First-principles data

Ni2W (No. 71); SevenNet-l3i5 (machine-learned potential); shear modulus (Hill average): 79.38 GPa; Young's modulus (Hill average): 215.6 GPa; Poisson's ratio (Hill average): 0.358; longitudinal speed of sound in a polycrystal: 5.177 km/s; transverse speed of sound in a polycrystal: 2.435 km/s; elastic Debye temperature: 352.0 K
copper aluminum disulfide (CuAlS2) (No. 194); DFT (PBEsol); calculated band gap: 1.29 eV; vs lab value: CuAlS2 (I-42d): band gap 3.5 eV (optical absorption and thermoreflectance)
GaCdSc (No. 187), keeping the ScAgGa lattice; vdW-DF2; density of states within about 0.2 eV of the Fermi level: 0.710 states/eV per atom; mean Fermi velocity: 4.314 10⁵ m/s
NiCu4 (I4/m); PET-OMat-S (machine-learned potential); volume: 11.5 Å³/atom
ordered LiIn0.5Ga0.5Se2 (No. 82), pressurized to 6 GPa; DFT (PBEsol); volume: 21.5 Å³/atom
Ir2CaSiGe (No. 107), +2% (100) biaxial strain; MS1; density of states within about 0.2 eV of the Fermi level: 0.265 states/eV per atom; energy relative to the unstrained cell: 10.62 meV/atom; mean in-plane stress, positive in tension: 4.824 GPa
ordered PbGeP0.5As1.5 (No. 5); hybrid DFT (HSE06); energy of formation: 0.09 eV/atom
AgSb2 (No. 164); OFR2; calculated band gap: 0.00 eV